DFT-r2SCAN run on NdAuPb (space group P63/mmc) finished: atomic volume = 26.4 Å3/atom
r²SCAN+U run on Co3O12P3Sr (space group Imma) finished: electron band mass = 2.50 m₀
r²SCAN+rVV10 run on BrCl6HV (space group P1) finished: splitting between the top valence band and the next same-spin band = 0.85 eV
r²SCAN+rVV10 run on Br6Fr2Th (space group Fm-3m) finished: V_zz at the Fr nucleus = 0.00 ×10²¹ V/m², V_zz at the Th nucleus = 0.00 ×10²¹ V/m², V_zz at the Br nucleus = 2.60 ×10²¹ V/m², quadrupole asymmetry parameter for bromine = 0.00, magnitude of the Br quadrupole coupling constant = 19.4 MHz, highest pure quadrupole resonance frequency of bromine = 9.72 MHz
DFT-r2SCAN run on LaNb3O12Sr3 (space group R3) finished: B/G ratio = 2.05, longitudinal acoustic velocity = 6.09 km s⁻¹, shear sound velocity = 3.31 km s⁻¹, Debye sound velocity v_D = 3.70 km s⁻¹, θ_D = 464 K, minimum phonon thermal conductivity = 1.3 W m⁻¹ K⁻¹
r²SCAN+rVV10 run on Bi3Pd3Sr (space group P6_3/m) finished: partial DOS of Sr 4d states at E_F per eV and Sr atom = 0.34, partial DOS of Pd 4d states at E_F per eV and Pd atom = 0.28, partial DOS of Bi 6s states at E_F per eV and Bi atom = 0.049, partial DOS of Bi 6p states at E_F per eV and Bi atom = 0.75
r²SCAN+U+rVV10 run on manganese(IV) carbonate (space group R-3) finished: hole effective density of states (Nv) at 300 K = 7.1e+20 cm⁻³, splitting between the top valence band and the next same-spin band = 0.17 eV, absolute energy difference between the majority- and minority-spin VBMs = 0.11 eV
r²SCAN+U run on F14K5Ti3 (space group P4/mnc) finished: spontaneous magnetization = 0.10 T
r²SCAN shifted to the HSE06 gap run on magnesium sulfide (space group R3m) finished: static index of refraction (electronic only) = 1.97, electronic contribution to the dielectric constant = 3.87, n at 589 nm = 2.02, birefringence Δn at long wavelengths = 0.007, birefringence Δn at 589 nm = 0.008, Abbe number (ν_d) = 25; vs lab value: MgS (Fm-3m): refractive index = 2.271 (at 589 nm, 298 K); MgS (rock-salt, Fm-3m): electronic permittivity = 5.11
r²SCAN+rVV10 run on Br8Na2NpPb (space group P2/m) finished: calculated E_g = 0.81 eV
DFT-r2SCAN run on Sn4Sr3Zn4 (space group Immm) finished: 3d-projected electron count per Zn site in the occupied bands = 10, occupied Zn 3d band centre relative to E_F = -7.76 eV, 5s-projected electron count per Sn site in the occupied bands = 1.7, occupied Sn 5s band centre relative to E_F = -7.74 eV, 5p-projected electron count per Sn site in the occupied bands = 4.0, occupied Sn 5p band centre relative to E_F = -2.48 eV
r²SCAN+rVV10 run on C24H22CuN4O10S2 (space group P-1) finished: site-resolved magnetic moment (Cu) = 0.69 μ_B
DFT-r2SCAN run on Ag4Ga (space group Fdd2) finished: imaginary part of the dielectric constant due to interband transitions at 3 eV = 6.2, imaginary part of the dielectric constant due to interband transitions at 5 eV = 3.7
r²SCAN+U run on Cr(Se2O5)(HSeO3) (space group P21/c) finished: average Bader volume per Cr atom = 7.7 Å3, average Bader volume per H atom = 1.4 Å3, average Bader volume per Se atom = 15.9 Å3, average Bader volume per O atom = 15.0 Å3
DFT-r2SCAN run on Pd7Bi2 (space group P42/mnm) finished: mean imaginary part of the interband dielectric function from 800 to 2500 nm = 52
r²SCAN+U run on spinel ZnFe2O4 (space group Fd-3m) finished: stiffness coefficient c11 = 255 GPa, stiffness coefficient c12 = 149 GPa, stiffness coefficient c44 = 94.9 GPa; vs lab value: C11 = 250.5 GPa (ultrasonic phase comparison), C12 = 148.4 GPa (ultrasonic phase comparison), C44 = 75.9 GPa (single crystal, 0 K, ultrasound velocity)
DFT-r2SCAN run on Sc3Zn2In3 (space group P-62m) finished: bandwidth of hyperbolic dispersion = 0.00 eV, mean imaginary part of the interband dielectric function from 800 to 2500 nm = 33
r²SCAN+U run on Ba3FeO4 (space group R-3c) finished: B/G ratio = 2.20, longitudinal acoustic velocity = 4.58 km s⁻¹, shear sound velocity = 2.43 km s⁻¹, Debye sound velocity v_D = 2.72 km s⁻¹, θ_D = 304 K, minimum phonon thermal conductivity = 0.74 W m⁻¹ K⁻¹
r²SCAN + SOC run on Ag2O12Te4W (space group C2/c) finished: energy separation of the spin-split valence bands = 0.00 meV, coefficient α of the SOC-induced valence-band spin splitting = 0.00 eV Å, magnitude of the conduction-band spin splitting = 0.00 meV, linear spin-splitting coefficient of the conduction band = 0.00 eV Å
DFT-r2SCAN run on Au2CeNaP2 (space group P-3m1) finished: CIE L* = 72, color coordinate a* = -1, b* value = 2, metric chroma C*_ab = 2
DFT-r2SCAN run on Cd2Cs3RbSn2 (space group Pm) finished: 5p-projected electron count per Cs site in the occupied bands = 6.0, centroid of the occupied Cs 5p PDOS (E_VBM = 0) = -10.14 eV, 4p-projected electron count per Rb site in the occupied bands = 6.0, centroid of the occupied Rb 4p PDOS (E_VBM = 0) = -12.79 eV, 4d-projected electron count per Cd site in the occupied bands = 10, centroid of the occupied Cd 4d PDOS (E_VBM = 0) = -8.81 eV
DFT-r2SCAN run on AuRhZn6 (space group Fmmm) finished: ratio of absorption cross-section to particle volume for a small sphere suspended in water at wavelengths of 400 to 700 nm = 15 μm²/μm³, ratio of absorption cross-section to particle volume for a small sphere suspended in water at wavelengths of 700 to 1350 nm = 3.3 μm²/μm³
r²SCAN+rVV10 run on C4H2CsN3O4 (space group P2_1/c) finished: stiffness coefficient c11 = 28.6 GPa, stiffness coefficient c12 = 15.0 GPa, stiffness coefficient c13 = 23.0 GPa, stiffness coefficient c22 = 67.5 GPa, stiffness coefficient c23 = 16.3 GPa, stiffness coefficient c33 = 22.5 GPa
DFT-r2SCAN run on La2MgRh2 (space group P4/mbm) finished: partial DOS of La 5d states at E_F per eV and La atom = 0.28, partial DOS of La 4f states at E_F per eV and La atom = 0.032, partial DOS of Rh 4d states at E_F per eV and Rh atom = 0.17